Simulation summary

Q: What does LDA give for CuNi<sub>2</sub>Ta [I4/mmm] (at the lattice parameters of HfNi<sub>2</sub>Cu)?
A: The calculated bandgap energy is 0.00 eV.

Task: estimate the HSE06 result for YGe2 [P6/mmm] (on the lattice of YSi2).
Answer: calculated bandgap energy 0.00 eV
Experimentally, unstrained YGe2 (phase not stated) has a band gap of 0 eV (a metal, no gap).

Task: estimate the PBEsol result for Nb<sub>2</sub>Ta<sub>3</sub>VC<sub>6</sub> [P3m1].
Answer: calculated bandgap energy 0.00 eV

Task: estimate the WC result for RbSnSb [R3m] (on the lattice of RbSnAs).
Answer: calculated bandgap energy 0.43 eV

Task: estimate the r²SCAN result for rock-salt InSe [Fm-3m] (+3% uniaxial strain along [001], other dimensions held).
Answer: calculated bandgap energy 0.00 eV
Experiment gives unstrained InSe (phase not stated) a band gap of 1.25 eV.

Q: What does HISS give for WMo<sub>2</sub>Ti<sub>3</sub>B<sub>6</sub> [C2]?
A: The calculated bandgap energy is 0.00 eV.

Task: estimate the PBE0 result for HfS<sub>2</sub> (hafnium disulphide) [R-3m] (uniaxial strain ε = +0.5% along [0001]) (remark: doubtful: the step to a band edge, which was taken from another method's bands, may not hold here).
Answer: calculated bandgap energy 2.70 eV
Measurements on HfS2 (P-3m1) find a band gap of 2.06 eV (an indirect gap, at 20 K, by optical transmittance and thermoreflectance, on a single crystal).

Q: What does PBEsol give for Ag2InGaF6 [C2/m] (on the lattice of Ag2AuGaF6) (remark: doubtful: two programs disagree under PBEsol)?
A: The calculated bandgap energy is 0.59 eV.

Q: What does r2SCAN0 give for Bi<sub>2</sub>SnSr<sub>2</sub> [Cmc2<sub>1</sub>]?
A: The calculated bandgap energy is 0.82 eV.

Task: estimate the r²SCAN result for Hg<sub>2</sub>CdMgSe<sub>4</sub> [I-42m].
Answer: calculated bandgap energy 0.65 eV

Q: What does HSEsol+SOC give for Ti2RhC [P63/mmc] (on the lattice of V2RhC)?
A: The calculated bandgap energy is 0.00 eV.

Task: estimate the HISS+SOC result for BiSbOS<sub>2</sub> [P4/nmm].
Answer: calculated bandgap energy 0.47 eV

Q: What does PBEsol+DMFT give for PdFeScZr [I4/mmm]?
A: The calculated bandgap energy is 0.00 eV.

Task: estimate the HSE06 result for Mg2LiInSe4 [Cm].
Answer: calculated bandgap energy 2.26 eV

Task: estimate the HSE06 result for Pd<sub>3</sub>ScZn<sub>2</sub> [P4/mmm] (at the lattice parameters of Mg<sub>2</sub>ScPd<sub>3</sub>).
Answer: calculated bandgap energy 0.00 eV

Q: What does PBEsol+SOC give for Pd<sub>2</sub>Mn [C2/m] (remark: not the ground state)?
A: The calculated bandgap energy is 0.00 eV.

Task: estimate the PBEsol+SOC result for SnNi<sub>6</sub>Sb [P-6m2].
Answer: calculated bandgap energy 0.00 eV

Q: What does HSE06 give for PbFe<sub>2</sub>Ca<sub>3</sub>O<sub>9</sub> [P-3m1]?
A: The calculated bandgap energy is 0.00 eV.

Task: estimate the evGW0@r2SCAN result for ZnCaP [C2/m] (+3% uniaxial deformation along [010], cell otherwise fixed).
Answer: calculated bandgap energy 1.25 eV

Task: estimate the HSE06 result for NaLaIn2Cl6 [R3].
Answer: calculated bandgap energy 4.69 eV

Q: What does HSEsol give for TiRu2CN2 [Cm] (on the lattice of TiMo2CN2)?
A: The calculated bandgap energy is 0.00 eV.

Q: What does HSEsol give for BaSbAs [P3m1]?
A: The calculated bandgap energy is 0.00 eV.

Q: What does PBEsol give for RbBrF<sub>2</sub> [P6<sub>3</sub>/mmc]?
A: The calculated bandgap energy is 2.81 eV.

Q: What does OFR2 give for BP (boron phosphide) [R-3m]?
A: The calculated bandgap energy is 0.87 eV.
Experimentally, BP (F-43m) has a band gap of 2.0 eV (300 K).